- post-perovskite CaIrO₃: r²SCAN (remark: doubtful) largest local spin magnetic moment μ_spin 0.431 μB
- Fe₂O₃(0001) (R3̄c, no. 167), film 4.4 angstroms in thickness: HSE06 largest local spin magnetic moment μ_spin 3.502 μB
- Zr₂TiSiO₈ (I4̄m2, no. 119), vanadium-on-Zr substitution (site 1 of 2), 1 in every 6 substituted: PBE largest local spin magnetic moment μ_spin 0.986 μB
- GeCrTe₃ (R3̄, no. 148): LDA largest local spin magnetic moment μ_spin 3.237 μB [measured: ordered moment 3 μB (layered van der Waals crystal, ferromagnetic, single crystal, for Cr, 10 K, magnetization)]
- MnBi₂Te₄ (R3̄m, no. 166): TPSS largest local spin magnetic moment μ_spin 4.188 μB [measured: ordered moment 4.04 μB (for Mn, 10 K, neutron powder diffraction)]
- NiWO4 (P2/c), (001) surface, 7.4 Å film: r²SCAN largest local spin magnetic moment μ_spin 1.659 μB
- theophrastite (H₂NiO₂), ε_biaxial = +0.75%, strain plane (0001): rev-vdW-DF2 largest local spin magnetic moment μ_spin 1.588 μB [measured: unstrained H2NiO2 (beta, brucite type, P-3m1): ordered moment 2 μB (powder, for Ni, neutron diffraction)]
- Ti₃VO₈ (P1, no. 1): PBEsol largest local spin magnetic moment μ_spin 0.655 μB
- Ga4TeSeS2 (P3m1), neutral Te-on-Ga antisite (site 4 of 4), 32-atom cell: r2SCAN+D3(BJ) largest local spin magnetic moment μ_spin 0.151 μB
- AgCrS2 (R3m): PBEsol largest local spin magnetic moment μ_spin 2.831 μB [measured: ordered moment 2.66 μB (for Cr, at 1.5 K, by neutron diffraction, on a powder)]
- TiGeO4 (Cmmm), N substituting for O (next to 2 Ge and 1 Ti), 6.25% N: r²SCAN (remark: doubtful) largest local spin magnetic moment μ_spin 0.619 μB
- MnZnTe₂(112̄0) (R3m, no. 160), film 4.3 angstroms in thickness: PBE (remark: not the ground state) largest local spin magnetic moment μ_spin 4.548 μB
- CrSiTe₃, free-standing 2D crystal: PBE largest local spin magnetic moment μ_spin 3.080 μB
- K₃NdP₂O₈ (P2₁/m, no. 11): PBEsol largest local spin magnetic moment μ_spin 2.820 μB
- rhombohedral BiFeO3 (R3c): PBEsol+U largest local spin magnetic moment μ_spin 4.178 μB [measured: ordered moment 3.9 μB (for Fe, give or take 0.2, including the spin that spreads onto neighbouring oxygen, at 5 K, by inelastic neutron scattering, on a single crystal)]
- MnCoF₄ (Cmm2, no. 35): SCAN largest local spin magnetic moment μ_spin 4.619 μB
- rhombohedral FeF₃, ε_biaxial = +1.5%, strain plane (0001): PBE largest local spin magnetic moment μ_spin 3.818 μB [measured: unstrained FeF3 (rhombohedral, R-3c): ordered moment 4.45 μB (for Fe, neutron diffraction)]
- In₆Al₁₂CN₁₇ (Cm, no. 8): r2SCAN+D4 largest local spin magnetic moment μ_spin 0.341 μB
- ilmenite-type MnNiO₃(0001) (R3̄, no. 148), film 13.7 angstroms in thickness: PBE (remark: not the ground state; doubtful) largest local spin magnetic moment μ_spin 2.553 μB
- VF4, sheet: PBEsol largest local spin magnetic moment μ_spin 1.072 μB
- InAs (P3m1, no. 156), neutral In vacancy defect (VIn), 36 atoms per supercell: PBEsol largest local spin magnetic moment μ_spin 0.052 μB
- CsKMnH₆ (F4̄3m, no. 216): PBEsol largest local spin magnetic moment μ_spin 3.061 μB
- MnSe (R3̄m, no. 166): PBEsol largest local spin magnetic moment μ_spin 3.974 μB
- HFeSe2 (Pnnm), under +0.8% of biaxial strain in the (001) plane (on the ordered crystal's own axes): PW91 largest local spin magnetic moment μ_spin 0.702 μB
- MoSTe (P-3m1), neutral S vacancy, under -0.8% of biaxial strain in the (0001) plane (on the ordered crystal's own axes), 24-atom cell: LDA largest local spin magnetic moment μ_spin 0.000 μB
- VPBr (P6₃mc, no. 186): LDA largest local spin magnetic moment μ_spin 0.131 μB
- Cr₂Se₃ (R3̄, no. 148): r²SCAN largest local spin magnetic moment μ_spin 2.926 μB [measured: ordered moment 2.6 μB (for Cr, 6.5 K, quoted from the magnetic structure study of Adachi et al.)]
- rock-salt EuO: PBE+D4+U largest local spin magnetic moment μ_spin 6.721 μB [measured: ordered moment 6.9 μB (rock salt, for Eu)]
- pyrochlore Y₂Mn₂O₇: PBE largest local spin magnetic moment μ_spin 2.484 μB
- ZnSiO₃ (Imm2, no. 44), N-on-O substitution (NO) (site 4 of 4), 1 in every 18 substituted: PBEsol (remark: doubtful) largest local spin magnetic moment μ_spin 0.475 μB
- MgFeO₂(112̄0) (R3̄m, no. 166), film 5.9 angstroms in thickness: PBEsol largest local spin magnetic moment μ_spin 3.525 μB
- NaFeF3 (Cmcm): r2SCAN+rVV10 largest local spin magnetic moment μ_spin 3.476 μB [measured: NaFeF3 (Pnma): ordered moment 4.246 μB (for Fe, 2 K, neutron powder diffraction)]